Simulation summary

Calculations on a S atom occupying a Se lattice site (next to 1 Hg and 3 Zn) in HgZn3Se3Te (Pm) (S doping level: 16.7%) with M06-2X yield a theoretical widest DOS gap near the Fermi level EF of 3.680 eV and a theoretical HOMO-LUMO gap of 3.680 eV. In experiments on undoped SiO2 (phase not stated), the band gap is 9.0 eV (300 K). Calculations on Se substituting for O (site 1 of 3) in keatite (SiO2) (P43212) (1 in 24) with r²SCAN0 yield a theoretical widest DOS gap near the Fermi level EF of 6.491 eV and a theoretical HOMO-LUMO gap of 6.491 eV. With r2SCAN meta-GGA, we obtain for As substituting for N (next to 1 Ge and 3 Si) in ZrGe2Si3N8 (Imm2) (1 in 16) a theoretical widest DOS gap near the Fermi level EF of 0.602 eV and a theoretical HOMO-LUMO gap of 0.602 eV. With r²SCAN+D4, we obtain for a neutral As antisite on the P site (next to 4 Al) in GaAl3P2As2 (P3m1) (simulation box of 32 atoms) a theoretical widest DOS gap near the Fermi level EF of 1.714 eV and a theoretical HOMO-LUMO gap of 1.714 eV. With HSE06 hybrid DFT, we obtain for a P atom occupying an O lattice site (site 1 of 3) in Mg5ZnO6 (R32) (1 out of 24) (remark: doubtful) a theoretical widest DOS gap near the Fermi level EF of 1.557 eV. With GGA-PBEsol, we obtain for an As atom occupying a N lattice site (next to 2 Sc and 3 Y) in YSc2N3 (Cmcm) (1 out of 18) a theoretical widest DOS gap near the Fermi level EF of 1.076 eV and a theoretical HOMO-LUMO gap of 1.076 eV. Experimentally, Mg0.25Zn0.75O (alloy, wurtzite, P63mc) has a band gap of 3.8 eV (film, 300 K, optical absorption). Calculations on N substituting for O (site 3 of 4) in MgZn3O4 (Pmc21) (1 in 16) with HSE06 hybrid DFT (remark: doubtful) yield a theoretical widest DOS gap near the Fermi level EF of 1.521 eV. Calculations on a neutral Te interstitial in CsLaTe2 (P63/mmc) (32-atom cell) with HSE06 hybrid DFT yield a theoretical widest DOS gap near the Fermi level EF of 2.000 eV and a theoretical HOMO-LUMO gap of 2.000 eV. Calculations on a neutral Ga vacancy (site 4 of 5) in Ga5AlAs3Sb3 (Cm) (36-atom cell) with HSE06 hybrid DFT yield a theoretical widest DOS gap near the Fermi level EF of 0.783 eV and a theoretical HOMO-LUMO gap of 0.000 eV. In experiments on undoped Ca3V2O8 (R3c), the band gap is 3.55 eV (powder, UV-vis diffuse reflectance). With HSE06 hybrid DFT, we obtain for a Nb atom occupying a vanadium lattice site in tricalcium divanadate (C2/m) (1 out of 8) a theoretical widest DOS gap near the Fermi level EF of 5.170 eV and a theoretical HOMO-LUMO gap of 5.170 eV. With GGA-PBEsol, we obtain for a S atom occupying a F lattice site (next to 2 Ni and 1 Zn) in SrNi2ZnF8 (Cmmm) (1 out of 32) (remark: doubtful: two programs disagree under PBEsol) a theoretical widest DOS gap near the Fermi level EF of 0.560 eV and a theoretical HOMO-LUMO gap of 0.560 eV. With HSE06 hybrid DFT, we obtain for a Bi atom occupying a Ti lattice site in strontium fluorotitanate (Fm-3m) (1 out of 4) a theoretical widest DOS gap near the Fermi level EF of 2.851 eV, a theoretical HOMO-LUMO gap of 1.534 eV, a cell spin magnetic moment of 1 μB and a maximum local spin moment of 0.261 μB. With HISS, we obtain for a Ge atom occupying a C lattice site in LiScC2O6 (R-3) (1 out of 8) a theoretical widest DOS gap near the Fermi level EF of 6.463 eV and a theoretical HOMO-LUMO gap of 6.463 eV. Calculations on a Si atom occupying a Ga lattice site in In2GaAlAs4 (I-42m) (1 out of 5) with HSE06 hybrid DFT yield a theoretical widest DOS gap near the Fermi level EF of 0.943 eV and a theoretical HOMO-LUMO gap of 0.000 eV. With HSE06 hybrid DFT, we obtain for a neutral S vacancy (5-fold site) in CsLiMgS2 (C2/m) (simulation box of 30 atoms) a theoretical widest DOS gap near the Fermi level EF of 2.073 eV and a theoretical HOMO-LUMO gap of 2.052 eV. With rev-vdW-DF2, we obtain for a neutral Si antisite on the Ge site in GeSi5 (P2/c) (simulation box of 48 atoms) a theoretical widest DOS gap near the Fermi level EF of 0.548 eV and a theoretical HOMO-LUMO gap of 0.548 eV. Calculations on an Al atom occupying a Ga lattice site (site 1 of 6) in InGa6P3As4 (Cm) (1 out of 18) with AM05 yield a theoretical widest DOS gap near the Fermi level EF of 0.635 eV and a theoretical HOMO-LUMO gap of 0.635 eV. Experiment gives undoped LuVO4 (I41/amd) a band gap of 3.8 eV (single crystal). Calculations on Ag substituting for V in scheelite-type LuVO4 (I41/a) (1 in 4) with HISS (remark: doubtful) yield a theoretical widest DOS gap near the Fermi level EF of 2.563 eV. Calculations on a neutral Sb antisite on the Bi site (site 3 of 3) in Sc2Bi3SbTe9 (P1) (simulation box of 30 atoms) with HSE06+D3(BJ) yield a theoretical widest DOS gap near the Fermi level EF of 1.316 eV and a theoretical HOMO-LUMO gap of 1.316 eV. Calculations on a Bi atom occupying a Sb lattice site (8-fold site) in BaCaZnSb2 (Cmc21) (1 out of 12) with DD-RSH-CAM yield a theoretical widest DOS gap near the Fermi level EF of 0.648 eV and a theoretical HOMO-LUMO gap of 0.648 eV. Experiment gives undoped ZrS2 (1T, P-3m1) a band gap of 1.7 eV. With M11, we obtain for a Hf atom occupying a Zr lattice site in zirconium disulphide (P63mc) (1 out of 8) a theoretical widest DOS gap near the Fermi level EF of 6.392 eV and a theoretical HOMO-LUMO gap of 6.392 eV. Calculations on Ge11Si5 (Cm) with HSE06 hybrid DFT yield a theoretical widest DOS gap near the Fermi level EF of 1.036 eV and a theoretical HOMO-LUMO gap of 1.036 eV. With HSE06 hybrid DFT, we obtain for a C atom occupying an O lattice site (site 4 of 5) in monoclinic indium orthovanadate (C2/m) (1 out of 16) a theoretical widest DOS gap near the Fermi level EF of 2.665 eV, a theoretical HOMO-LUMO gap of 2.665 eV and a cell spin magnetic moment of 2 μB. With HISS, we obtain for a neutral Zn vacancy (site 1 of 2) in Mg3Zn3S5Se (Cm) (simulation box of 36 atoms) a theoretical widest DOS gap near the Fermi level EF of 2.770 eV and a theoretical HOMO-LUMO gap of 2.770 eV. Calculations on an Al atom occupying a Sc lattice site (site 2 of 2) in LaY3Sc4O12 (Pm) (1 out of 8) with HSE06 hybrid DFT yield a theoretical widest DOS gap near the Fermi level EF of 6.175 eV and a theoretical HOMO-LUMO gap of 6.175 eV. With HSE06+D3(BJ), we obtain for Y2O2BrI (P4mm) a theoretical widest DOS gap near the Fermi level EF of 4.572 eV and a theoretical HOMO-LUMO gap of 4.572 eV. With r²SCAN0, we obtain for a neutral S vacancy (site 2 of 4) in PbSn3S4 (Pm) (simulation box of 32 atoms) a theoretical widest DOS gap near the Fermi level EF of 1.700 eV and a theoretical HOMO-LUMO gap of 1.700 eV. Calculations on a Be atom occupying a C lattice site in magnesium dicarbide (P42/mnm) (1 out of 32) with GGA-PBEsol yield a theoretical widest DOS gap near the Fermi level EF of 1.388 eV and a theoretical HOMO-LUMO gap of 1.388 eV. When undoped WO3 (phase not stated) is measured, the band gap is 2.7 eV (indirect, approximate). With DSH, we obtain for a Hf atom occupying a W lattice site in tungstic oxide (P4/nmm) (Hf doping level: 25%) a theoretical widest DOS gap near the Fermi level EF of 2.037 eV, a theoretical HOMO-LUMO gap of 0.894 eV, a cell spin magnetic moment of 2 μB and a maximum local spin moment of 1.153 μB. Calculations on Ta substituting for Zr in Mg2ZrTiN4 (P2/m) (1 in 4) with optB86b-vdW yield a theoretical widest DOS gap near the Fermi level EF of 0.603 eV and a theoretical HOMO-LUMO gap of 0.000 eV. With PBEsol+D3(BJ), we obtain for a Hg atom occupying a Zn lattice site (site 4 of 7) in MgZn7S5Te3 (Cm) (1 out of 14) a theoretical widest DOS gap near the Fermi level EF of 0.686 eV and a theoretical HOMO-LUMO gap of 0.686 eV. Calculations on a Ca atom occupying a Mg lattice site in MgGa2Te4 (I-4) (1 out of 5) with HSE06 hybrid DFT yield a theoretical widest DOS gap near the Fermi level EF of 2.269 eV and a theoretical HOMO-LUMO gap of 2.269 eV.